First-principles data

PET-OMat-S (machine-learned potential) predicts that tetragonal intermetallic Th2Zn [No. 140] (remark: without LO-TO splitting) has a highest Γ-point phonon frequency of 149 cm⁻¹.
r2SCAN+D3(BJ) gives monoclinic molybdenum ditelluride [No. 11] (ε_[010] = +1%, uniaxial) a volume per atom of 25.7 Å³ per atom. Measurements on unstrained MoTe2 (P63/mmc) find a volume of 24.96 Å³/atom (diffraction).
DFT-PBEsol predicts that a 2D sheet of molybdenum trisulfide (under an in-plane biaxial strain of -0.5%) (remark: doubtful: the cell may not be fully relaxed) has an electron affinity of 5.54 eV.
DFT (LDA) predicts that tetragonal gallium aluminum antimonide (Ga2AlSb3) [No. 119] has a G_VRH of 32.23 GPa, an aggregate Young's modulus Y (VRH) of 81.06 GPa, a single-crystal elastic constant C11 of 104.3 GPa, a single-crystal elastic constant C12 of 21.85 GPa and a single-crystal elastic constant C13 of 40.74 GPa.